{"compound": "KF", "space_group": "F-43m", "method": "DFT-r2SCAN", "heat of formation [eV per atom]": -2.8, "expt.": "KF (Fm-3m): formation enthalpy = -567 kJ/mol (298.15 K, National Bureau of Standards evaluated thermochemical data)"}
{"compound": "VInTe3", "space_group": "Pnma", "method": "r2SCAN+rVV10", "ρ [g/cc]": 6.17, "formation energy ΔEcp relative to the most competing phases [meV/atom]": 40, "E_coh per atom [eV per atom]": 3.49}